Crystal, Space group, System, Theory, Result, experimental value
Sc3Co2Zn3, P-62m, "neutral Zn interstitial, 24-atom cell", r²SCAN, DOS within ~0.4 eV of EF 0.720 states/eV per atom, -
zirconium vanadium sulfide Zr3VS8, R-3m, "ultrathin sheet, 1 ML", HSE06+D3(BJ), magnetization M 0.08 Bohr magnetons per atom, -
strontium copper arsenide SrCuAs, P-6m2, "(11-20)-oriented surface, 10.4 Å slab", r²SCAN, electron affinity 3.11 eV, -
Au-In compound Au3In4, I-43d, "neutral In_Au, 28-atom supercell", r²SCAN, average outward breathing displacement of the defect's nearest neighbours 0.157 angstrom; largest host-atom relaxation distance 0.205 angstrom, -
Au-Cu compound AuCu3, Pmmm, "(110)-oriented surface, 8.6 Å slab", PBEsol, specific surface energy 1.39 J/m², -
Ni-Zn-Al compound Ni4ZnAl, C2/m, "(100)-oriented surface, 3.8 Å slab", LDA, DOS within ~0.2 eV of EF 1.063 states/eV per atom, -
Al3 As2 Ga2 P1 Sb2, C2, -, HSE03, calculated VBM–CBM gap 1.41 eV, -
wurtzite-derived Mg2PN3, -, "Mn_P, 1/6 substitution", PBEsol, calculated widest band gap in the vicinity of the Fermi level 0.664 eV; calculated E_gap (HOMO-LUMO) 0.664 eV, "undoped Mg2PN3 (Cmc21): band gap = 5.3 eV (powder, N K-edge X-ray emission and absorption spectroscopy)"